r2SCAN+rVV10 gives Cu$_{2}$GaZn$_{3}$ (#115) (same cell size and shape as Cu$_{2}$GaAl$_{3}$) a density of states within about 0.2 eV of the Fermi energy of 0.310 states/eV per atom.

Experiment gives BaAu2P4 (Fddd) a volume of 22.54 Å³/atom (293 K, diffraction). hybrid DFT (HSE06) predicts that BaAu$_{2}$P$_{4}$ (#139) has a volume per atom of 21.6 Å^3/atom.

DFT (PBEsol) predicts that ZnV$_{4}$GaC$_{2}$ (#187) has a volume per atom of 11.6 Å^3/atom.

DFT (PBEsol) gives CuCoPd$_{2}$As$_{2}$ (#115) a net magnetization of 0.05 μB per atom.

DFT (PBEsol) predicts that Sr$_{2}$CdO$_{3}$ (#139) has a bulk modulus K of 99 GPa.

AM05 gives Nb$_{2}$InC (niobium indium carbide) (#160) a density of states within about 0.2 eV of the Fermi energy of 0.409 states/eV per atom and a mean Fermi velocity ⟨v$_{F}$⟩ of 4.561 10⁵ m/s.

DFT (r2SCAN) predicts that Ba$_{2}$SrMgS$_{4}$ (#10) has an enthalpy of formation of -2.14 eV atom⁻¹.

MACE-MPA-0+D3(BJ) (machine-learned potential) predicts that In2GaAlAs3P (Cm) (+2% biaxial strain in the (001) plane, other dimensions held) (remark: without LO-TO splitting) has a highest-frequency Γ mode without LO–TO splitting of 329 cm-1.